DFT results

When MoB3 (R-3m) (+1.6% biaxial strain in the (0001) plane) is calculated with LDA (VWN), the DOS within ~0.2 eV of EF is 0.119 states/eV per atom. When MoNi2Al (P4/mmm) (+3% shear strain between [110] and [001]) is calculated with SCAN, the DOS within ~0.2 eV of EF is 0.764 states/eV per atom and the average electron speed at the Fermi level is 3.693 10⁵ m/s. When CaYPd4In2 (P-6m2) is calculated with HSE06, the DOS within ~0.2 eV of EF is 0.474 states/eV per atom. When Ta2VN3 (Amm2) is calculated with LDA, the DOS within ~0.2 eV of EF is 0.114 states/eV per atom. When D022-Mn3Ga (I4/mmm) (+2% uniaxial strain along [001]) is calculated with PBEsol, the DOS within ~0.2 eV of EF is 0.852 states/eV per atom, the average electron speed at the Fermi level is 2.814 10⁵ m/s, the spin polarisation of the electronic states near the Fermi level is -49.09 %, the maximum atom-resolved spin moment is 2.566 μ_B, the strain energy per atom is 1.565 meV atom⁻¹ and the stress along the uniaxial loading direction (positive for tension) is 2.315 GPa. Experimentally, unstrained Mn3Ga (I4/mmm) has an ordered moment of 3 μB (powder, for Mn, neutron diffraction). When LaPt2Al2 (P4/mmm) (on the lattice of LaPt2Zn2) is calculated with HSE06, the DOS within ~0.2 eV of EF is 0.511 states/eV per atom. When Y2Ru2Zn (Immm) (+3.6% shear strain between [010] and [100]) is calculated with PBEsol, the DOS within ~0.2 eV of EF is 0.844 states/eV per atom, the strain energy per atom is 3.483 meV atom⁻¹ and the tangential stress is 1.645 GPa. When TaVIr2 (I-4m2) is calculated with PBEsol+SOC, the DOS within ~0.2 eV of EF is 0.872 states/eV per atom. We ran mBEEF on Ti4RhPd (P4/mmm) and found that its DOS within ~0.2 eV of EF is 0.615 states/eV per atom. When CaLaRhCu (Amm2) is calculated with r²SCAN, the DOS within ~0.2 eV of EF is 0.593 states/eV per atom, the average electron speed at the Fermi level is 4.127 10⁵ m/s, the Voigt–Reuss–Hill shear modulus is 23.78 GPa, the E_VRH is 62.62 GPa, the polycrystalline Poisson's ratio ν (Hill average) is 0.317 and the longitudinal acoustic velocity (polycrystalline average) is 3.809 km s⁻¹. When Sc3InO (Pm-3m) is calculated with r²SCAN, the DOS within ~0.2 eV of EF is 0.653 states/eV per atom, the direction-averaged ωp is 3.440 eV and the orientation-averaged ρλ product is 14.78 10⁻¹⁶ Ω m². We ran PBEsol on L12 PdCu3 (Pm-3m) (at 1.5 GPa) and found that its DOS within ~0.2 eV of EF is 0.385 states/eV per atom and its average electron speed at the Fermi level is 6.891 10⁵ m/s. We ran PBEsol on PdNi2AgSn2 (Cmmm) (+0.8% biaxial strain in the (100) plane) and found that its DOS within ~0.2 eV of EF is 0.509 states/eV per atom, its strain energy per atom is 1.057 meV atom⁻¹ and its mean in-plane stress σ∥ (positive = tensile) is 1.198 GPa. We ran HISS on CaCuGe (P-6m2) (remark: doubtful) and found that its DOS within ~0.2 eV of EF is 0.260 states/eV per atom and its average electron speed at the Fermi level is 8.258 10⁵ m/s. We ran HSE06 on ordered MgHf0.5Zr0.5Au2 (P4/mmm) (on the lattice of Mg2HfZrRh4) and found that its DOS within ~0.2 eV of EF is 0.354 states/eV per atom. We ran HISS on Mo2RhCu (Pmmm) and found that its DOS within ~0.2 eV of EF is 0.511 states/eV per atom and its average electron speed at the Fermi level is 5.523 10⁵ m/s. We ran MS-B86bl on SrLaCuGa (F-43m) (on the lattice of CaLaCuGa) and found that its DOS within ~0.2 eV of EF is 0.635 states/eV per atom and its average electron speed at the Fermi level is 4.863 10⁵ m/s. When Sc2Ti3N4 (P-3m1) is calculated with r²SCAN (remark: doubtful), the DOS within ~0.2 eV of EF is 0.389 states/eV per atom. When PtCu (P4mm) is calculated with r2SCAN+SOC, the DOS within ~0.2 eV of EF is 0.732 states/eV per atom. We ran LDA on MgLaScCd (F-43m) and found that its DOS within ~0.2 eV of EF is 1.198 states/eV per atom and its average electron speed at the Fermi level is 2.493 10⁵ m/s. We ran optB88-vdW on Y3TaN4 (Cmmm) (on the lattice of Sc3TaN4) and found that its DOS within ~0.2 eV of EF is 0.193 states/eV per atom. We ran r²SCAN on ZrZn2Si (P4/mmm) (on the lattice of TiZn2Si) and found that its DOS within ~0.2 eV of EF is 0.204 states/eV per atom, its average electron speed at the Fermi level is 9.480 10⁵ m/s, its direction-averaged ωp is 6.168 eV, its in-plane Drude plasma frequency is 6.565 eV, its c-axis Drude plasma frequency is 5.284 eV and its orientation-averaged ρλ product is 13.80 10⁻¹⁶ Ω m². When SrAgZnSi2 (I-4m2) is calculated with SCAN, the DOS within ~0.2 eV of EF is 0.221 states/eV per atom. When Heusler TiCu2Al (-0.8% biaxial strain in the (001) plane) is calculated with MS0, the DOS within ~0.2 eV of EF is 0.392 states/eV per atom, the average electron speed at the Fermi level is 5.384 10⁵ m/s, the strain energy per atom is 0.909 meV atom⁻¹ and the mean in-plane stress σ∥ (positive = tensile) is -0.956 GPa.